DFT results

Compound; Symmetry; Case; experiment; Functional; Result
TiVSi4; #22; pressure: 6 GPa; -; MACE-MPA-0 (machine-learned potential); cell volume per atom 13 Å3/atom
Nb2ZrMoO8; Pmm2; -; -; PET-OMat-S (machine-learned potential); lowest optical phonon frequency at Γ (imaginary shown as negative) 83.01 1/cm
LaLi2InO4; #12; pressure: 10 GPa; -; DFT-PBEsol; cell volume per atom 11 Å3/atom
InGa2BP4; #156; P3m1 site ordering, fraction of unlike pairs = 30%; -; GFN1-xTB (tight binding); cell volume per atom 21 Å3/atom
WMo2C3; #187; -; -; DFT-PBEsol; "elastic constant C33 924.0 GPa; elastic constant C44 289.9 GPa; polycrystalline Poisson's ratio ν (Hill average) 0.218; aggregate compressional wave velocity VP 8.149 km/s; transverse wave speed cT in a polycrystalline solid 4.896 km/s; Debye temperature from elastic constants 743.4 K"
Zr3VO8; #221; pressure: 2 GPa; -; DFT-PBEsol; magnetic moment per atom 0.1 μB per atom
K2SnGeCl6; #6; under biaxial strain of +1.5% in the (100) plane; -; LAK; "E_strain 0.694 meV atom⁻¹; mean in-plane stress σ∥ (positive = tensile) 0.299 GPa"
Sn3Si7; R3m; -; -; MACE-MPA-0 (machine-learned potential); "arithmetic mean of the Voigt and Reuss shear moduli 31.53 GPa; modulus of elasticity (Hill average) 82.98 GPa; elastic constant C11 118.3 GPa; elastic constant C12 53.67 GPa; elastic constant C13 49.52 GPa; elastic constant C33 134.9 GPa"
TlGeI3; #160; -; -; HSE06@PBE; computed bandgap energy 1.3 eV
EuWC2; #62; -; -; PBE+U; cell volume per atom 15 Å3/atom
AuPd2NiSi4; Pm; -; -; DFT (LDA); N(E) within ~0.4 eV of EF 0.345 states/eV per atom
GeBi2Te4; #119; -; GeBi2Te4 (R-3m): volume 29.61 Å³/atom (diffraction); GFN1-xTB (tight binding); cell volume per atom 29 Å3/atom